First-principles data

r2SCAN gives niobium(III) nitride (#189) a volume of 11.5 Å³ per atom. Measurements on NbN (Fm-3m) find a volume of 10.50 Å³/atom (diffraction). vdW-DF3-opt2 predicts that potassium cadmium iodide (KCdI3) (#63) has a density of 4.88 g/cm³ and an energy above competing phases of 15 meV/atom. HSE06 gives K3(CO3)F (R-3c) a calculated band gap of 5.87 eV. r2SCAN gives monoclinic sodium aluminum hexafluoride an electronic permittivity of 1.84. r2SCAN+rVV10 predicts that NaBa2Bi3 (I4mm) has a width of the hyperbolic range of photon energy of 1.51 eV, a chroma C* of 8, a lightness L* of 62, a redness a* of 5, a yellowness b* of -6 and a least plasma energy over polarisations of 0.32 eV. r2SCAN+rVV10 gives silver(I) hexafluorophosphate (#148) a density of 4.30 g/cm³ and a cohesive energy of 3.98 eV/atom. r2SCAN predicts that thulium oxysulfide (#164) has a holes' deformation potential of 4.3 eV. r2SCAN gives cesium cadmium zirconium selenide (Cs2CdZrSe4) (#70) a calculated least direct gap of 2.91 eV. r2SCAN gives Rb2PtH3Br3 (#157) a density of 4.50 g/cm³, an energy above competing phases of 8 meV/atom and a cohesive energy of 2.97 eV/atom. vdW-DF-cx predicts that NbSe2Cl2 (#2) has a net magnetic moment of 0.00 μB per atom. r2SCAN predicts that KLaSiS4 (P21) has a formation energy of -1.70 eV per atom. PBEsol gives Y2RuH6 (Fm-3m) a net magnetic moment of 0.00 μB per atom. HSE06 predicts that Bi4GaB11S24 (#1) has a calculated band gap of 2.99 eV. r2SCAN predicts that BiScKr2F6 (#225) has a calculated band gap of 6.07 eV. HSE06 predicts that GeSeS (#24) has a formation energy of -0.34 eV per atom. HSE06 predicts that magnesium tin nitride (#166) has a volume of 11.1 Å³ per atom.